PBE run on magnesium zinc oxide Mg2ZnO3 (space group No. 164), -3% strain applied along the [0001] axis (remark: without LO-TO splitting) finished: top zone-centre optical mode = 607 1/cm
PBEsol run on lithium calcium gallium arsenide LiCaGaAs2 (space group No. 156), biaxial ε_∥ = -3.6%, (0001) plane (remark: without LO-TO splitting) finished: top zone-centre optical mode = 425 1/cm
PBEsol run on NaAgO2 (space group C2/m), +3% shear strain between [010] and [100] (remark: without LO-TO splitting) finished: top zone-centre optical mode = 579 1/cm
PBEsol run on bismuth indium bromide BiInBr6, 2D slab (remark: without LO-TO splitting) finished: top zone-centre optical mode = 203 1/cm
PBEsol run on ordered Sn0.25Ge0.75Te (space group No. 160) (remark: without LO-TO splitting) finished: top zone-centre optical mode = 132 1/cm
PET-OMAD-S (machine-learned potential) run on tungsten trisulphide (space group No. 221), under biaxial strain of +2.4% in the (111) plane, other dimensions fixed (remark: without LO-TO splitting) finished: top zone-centre optical mode = 347 1/cm
PBEsol run on cubic perovskite PbMoO3 (remark: without LO-TO splitting) finished: top zone-centre optical mode = 570 1/cm
PBE+D3(BJ) run on beta-InSe (space group P63/mmc), -4.5% biaxial strain in the (0001) plane, other dimensions held (remark: without LO-TO splitting) finished: top zone-centre optical mode = 243 1/cm; vs lab value: unstrained InSe (P63/mmc): highest zone-centre phonon = 227 cm⁻¹ (micro-Raman at room temperature)
RPBE run on barium strontium oxide BaSr2O3 (space group No. 164), -1% strain applied along the [0001] axis (remark: without LO-TO splitting) finished: top zone-centre optical mode = 411 1/cm
PBEsol run on AgAu2 (space group Immm) (remark: without LO-TO splitting) finished: top zone-centre optical mode = 143 1/cm
PBEsol run on Al4As3Sb (space group Amm2) (remark: without LO-TO splitting) finished: top zone-centre optical mode = 371 1/cm
SevenNet-0 (machine-learned potential) run on yttrium platinum antimonide (space group No. 216) (remark: without LO-TO splitting) finished: top zone-centre optical mode = 154 1/cm
PBEsol run on ScTe (space group Fm-3m), on the lattice of ScSe (remark: without LO-TO splitting) finished: top zone-centre optical mode = 313 1/cm
LDA run on Sc2InN3 (space group P-3m1), +1% biaxial strain in the (0001) plane (remark: without LO-TO splitting) finished: top zone-centre optical mode = 618 1/cm
MACE-MPA-0 (machine-learned potential) run on lanthanum scandium aluminum oxide LaScAl2O6 (space group No. 44) (remark: without LO-TO splitting) finished: top zone-centre optical mode = 726 1/cm
SevenNet-0 (machine-learned potential) run on C1 In1 N1 Ti1 (space group No. 123) (remark: doubtful: it relaxed to a cell whose proportions differ from the given one's by over 8%; without LO-TO splitting) finished: top zone-centre optical mode = 598 1/cm
PET-OMat-S (machine-learned potential) run on MgAlPO5 (space group P21/c), +2.25% shear strain between [010] and [001] (remark: without LO-TO splitting) finished: top zone-centre optical mode = 1140 1/cm
PBE run on SnC (space group P63mc) (remark: without LO-TO splitting) finished: top zone-centre optical mode = 631 1/cm
PBE run on ordered Mg0.5Cd0.5S0.75Se0.25 (space group No. 65), biaxial ε_∥ = -1%, (010) plane (remark: without LO-TO splitting) finished: top zone-centre optical mode = 294 1/cm
MACE-MPA-0 (machine-learned potential) run on ordered In0.5Al0.5N (space group No. 31), pressure: 4.5 GPa (remark: without LO-TO splitting) finished: top zone-centre optical mode = 734 1/cm
PBE run on indium aluminum arsenide In2AlAs3 (space group No. 119), biaxial ε_∥ = -2.4%, (110) plane (remark: without LO-TO splitting) finished: top zone-centre optical mode = 337 1/cm
MACE-MPA-0+D3(BJ) (machine-learned potential) run on ordered PbHf0.5Ti0.5O3 (space group No. 99) (remark: without LO-TO splitting) finished: top zone-centre optical mode = 738 1/cm
PET-OMat-S (machine-learned potential) run on HfTi3Nb2N6 (space group P4/mmm) (remark: without LO-TO splitting) finished: top zone-centre optical mode = 618 1/cm
PET-OMat-S+D3(BJ) (machine-learned potential) run on Sb2 Se2 Te1 (space group No. 160), biaxial ε_∥ = -2%, (0001) plane (remark: without LO-TO splitting) finished: top zone-centre optical mode = 200 1/cm